Calculations on a sheet of Ga3AlIn2Se4S2 with GGA-PBEsol (remark: doubtful) yield an IP of 5.85 eV.
Calculations on the (100) facet of Ga2NP [Pmn21] (7.0 Å thick) with GGA-PBE yield an IP of 5.45 eV.
With vdW-DF2, we obtain for the (0001) facet of ilmenite cadmium metastannate (15.0 Å thick) an IP of 6.61 eV.
With GGA-PBE, we obtain for the (100) facet of Li3PS2Se2 [P-421m] (15.4 Å thick) an IP of 5.92 eV.
With LDA+SOC, we obtain for a sheet of 3R-tungsten disulfide [R3m] (1 monolayer) an IP of 5.75 eV. Experiment gives WS2 (R3m) an ionisation energy of 5.74 eV (film, 1 layer).
Calculations on a (11-20) film of Al2Ga3Sb5 (parent-cubic {110} orientation, thickness of about 9 Å, with replacement of the outermost antimony by arsenic) with PW91 yield an IP of 4.77 eV.
With PBE0@PBE, we obtain for the (001) facet of β-TaNO (10.2 Å thick) an IP of 8.05 eV.
With GGA-PBE, we obtain for the (11-20) facet of ZnMgO2 [R3m] (4.9 Å thick) an IP of 5.47 eV.
Calculations on the (110) facet of zinc-blende gallium phosphide (9.6 Å thick) with GGA-PBEsol yield an IP of 5.32 eV. When it is measured, the ionisation energy is 5.95 eV ((110) face).
With HSE06 hybrid DFT, we obtain for the (100) facet of layered perovskite TiLaKO4 (7.6 Å thick) an IP of 5.53 eV.
With r2SCAN meta-GGA, we obtain for the (001) surface of In2PAs [P213] (3.7 Å film) an IP of 5.62 eV.
With PBE+D3, we obtain for the (001) surface of Na3PS4 [I-43m] (10.4 Å film) an IP of 5.85 eV.
With HSEsol, we obtain for a sheet of Mo2SSe3 [Pmn21] (1 monolayer) (remark: doubtful) an IP of 6.08 eV.
With HSE03, we obtain for a sheet of bismuth bromide [P-31m] (1 monolayer) an IP of 7.72 eV.
With optB88-vdW, we obtain for a sheet of tetragonal BiOI [P4/nmm] (1 layer) an IP of 6.48 eV.
Calculations on the (110) facet of zinc-blende aluminum antimonide (15.2 Å thick) with HSE06 hybrid DFT yield an IP of 5.26 eV. Experiment gives the (110) surface of AlSb (F-43m) an ionisation energy of 5.22 eV ((110) face).
With HSE06 hybrid DFT, we obtain for the (11-20) surface of Zn2AsBr [R3m] (6.1 Å film) an IP of 5.78 eV.
Calculations on a sheet of tin monoxide [Pmn21] (3 layers thick) with HSE06@PBE yield an IP of 5.58 eV. When SnO (P4/nmm) is measured, the ionisation energy is 4.65 eV (film, p-type, measured in air, photoelectron spectroscopy in air).
Calculations on the (001) facet of indium(I) iodide [Cmcm] (4.7 Å thick) with GGA-PBEsol yield an IP of 5.12 eV.
Calculations on the (110) facet of zinc-blende boron phosphide (8.0 Å thick) with HSE06 hybrid DFT yield an IP of 6.23 eV.
Calculations on a sheet of indium monosulfide [C2/m] (1 monolayer) with DFT-LDA yield an IP of 5.87 eV.
Calculations on the (100) facet of SnVO4 [Cmmm] (13.0 Å thick) with GGA-PBEsol yield an IP of 6.58 eV.
Calculations on a sheet of Pt2Se3Te with SCAN (remark: doubtful) yield an IP of 4.70 eV.
Calculations on the (110) facet of SrBaO2 [P4/mmm] (8.2 Å thick) with PBE+D4 yield an IP of 3.04 eV.
With r2SCAN meta-GGA, we obtain for the (0001) facet of carbon dioxide [P3121] (7.7 Å thick) an IP of 9.68 eV.
With HSE06 hybrid DFT, we obtain for the (001) facet of galena (lead sulfide) [Fm-3m] (14.9 Å thick) an IP of 4.65 eV. Experimentally, PbS (Fm-3m) has an ionisation energy of 5 eV (photoemission threshold).
Calculations on the (0001) facet of GaInO3 [R-3] (4.7 Å thick) with PBE+D3 yield an IP of 5.34 eV.
Calculations on the (11-20) facet of KRbCl2 [R-3m] (9.0 Å thick) with GGA-PBE yield an IP of 5.58 eV.
With GGA-PBEsol, we obtain for a sheet of Bi2Sb4Te5Se4 (remark: doubtful) an IP of 5.23 eV.
Calculations on the (100) facet of GeSiO4 [Pmn21] (8.4 Å thick) with GGA-PBEsol yield an IP of 6.89 eV.
Calculations on the (010) surface of Ge2SSe [Cm] (3.8 Å film) with GGA-PBEsol yield an IP of 4.96 eV. Experiment gives Ge2SSe (alloy, Pnma) an ionisation energy of 5.6 eV (XPS).
Calculations on a sheet of zirconium molybdate [P-3m1] (1 monolayer) with PBE+D3(BJ) yield an IP of 8.81 eV.